First-principles data

## La3GdO4Cl4 [#25]
r2SCAN results
shear modulus: 37 GPa
modulus of elasticity: 95 GPa

## Fe3PdC [#221]
r2SCAN results
formation energy from the elements: 0.1 eV per atom

## chromic arsenite [#62]
r2SCAN+rVV10 results
theoretical Eg: 1.8 eV

## RhIr2Te3Cl3 [#12]
r2SCAN+D4 results
mass per unit volume: 7.36 g/cm3
energy relative to the most stable decomposition products: 47 meV per atom

## Li3Mn2SnP [#99]
r2SCAN results
maximum atomic magnetic moment μ_max: 3.87 Bohr magnetons
volume magnetization μ0M: 0.00 T
energy by which FM order is favored over the best competing order: -274.4 meV per magnetic atom

## caesium hexafluorohafnate [#225]
r2SCAN, harmonic results
frequency of the lowest-lying optic mode at the Brillouin-zone centre (r²SCAN, imaginary taken as negative): 33 cm-1
r2SCAN wavenumber of the highest optical mode at Γ excluding the non-analytical term: 586 cm-1
ω_min at cell-doubling q-points (r2SCAN, negative if imaginary): 22 cm-1
max. imag. phonon freq. (r2SCAN, listed as negative, 0 if none): 0 cm-1
highest r2SCAN phonon frequency: 586 cm-1
first moment of the normalized r2SCAN phonon density of states: 198 cm-1

## CaAuP [#194]
r2SCAN results
occupied Au d-band width (central 80% of states): 3.10 eV

## CsAgF3 [#140]
r2SCAN+rVV10 results
incompressibility: 52 GPa

## SrLaCuO4 [#107]
PBE results
average volume per atom: 13 Å³/atom

## ZrTi2Si6 [#63]
r2SCAN results
theoretical Eg: 0.0 eV

## NaMg2PBr2 [#164]
r2SCAN+rVV10 results
net magnetization: 0.0 μ_B/atom

## K2Ti6O12S [#12]
r2SCAN+rVV10 results
shear modulus: 33 GPa
modulus of elasticity: 83 GPa

## YPd2In [Fm-3m]
PBE results
mass per unit volume: 8.79 g/cm3
energy relative to the most stable decomposition products: -21 meV per atom
atomisation energy per atom: 4.30 eV per atom
N(EF): 0.52 per eV per atom

## MgCrF6 [#148]
r2SCAN results
net magnetization: 0.2 μ_B/atom

## CsHgIrF6 [#74]
r2SCAN results
formation energy from the elements: -1.9 eV per atom

## sodium zinc antimonide [#129]
HSE06 results
theoretical Eg: 0.1 eV

## Hf2CoNi [Fm-3m]
r2SCAN results
average volume per atom: 16 Å³/atom

## dirubidium peroxide [#189]
r2SCAN results
incompressibility: 32 GPa

## caesium hexafluoroantimonate [#63]
PBE results
mass per unit volume: 2.20 g/cm3
energy relative to the most stable decomposition products: 17 meV per atom
atomisation energy per atom: 3.85 eV per atom

## Ho3Mg3RhGa2H [#38]
r2SCAN results
average volume per atom: 20 Å³/atom

## OH3Br [#160]
PBE results
formation energy from the elements: -0.8 eV per atom

## MnO [Fm-3m]
r2SCAN+U results
maximum atomic magnetic moment μ_max: 4.28 Bohr magnetons
volume magnetization μ0M: 0.53 T
energy by which FM order is favored over the best competing order: -52.4 meV per magnetic atom
lab value: MnO (rock-salt, Fm-3m): ordered moment 4.7 μB (for Mn)

## Tl2Hg3Se4 [#15]
HSE06+D3 results
average volume per atom: 27 Å³/atom
lab value: volume 27.26 Å³/atom (293 K, diffraction)

## K3Ti2F9 [#8]
r2SCAN+U results
theoretical Eg: 2.0 eV

## lanthanum metaborate [#1]
r2SCAN results
theoretical Eg: 4.8 eV

## Ba2FeOsO6 [Fm-3m]
PBE results
maximum atomic magnetic moment μ_max: 3.58 Bohr magnetons
volume magnetization μ0M: 0.00 T
unsigned degree of spin polarisation at EF: 0.0 %
energy by which FM order is favored over the best competing order: -18 meV per magnetic atom

## LuAcCl6 [#84]
r2SCAN+rVV10 results
net magnetization: 0.0 μ_B/atom

## ScNiP [#194]
LDA results
formation energy from the elements: -1.3 eV per atom

## molybdenum sulfoselenide [#156]
r2SCAN+D4 results
formation energy from the elements: -0.9 eV per atom

## copper cobaltite [#141]
r2SCAN results
shear modulus: 87 GPa
modulus of elasticity: 231 GPa

## caustic soda [#198]
PBE results
formation energy from the elements: -1.3 eV per atom
lab value: NaOH (α, Cmcm): formation enthalpy -426.6 kJ/mol, or -1.474 eV/atom (298 K)

## Fe3TiO6 [#1]
r2SCAN+U results
net magnetization: 0.6 μ_B/atom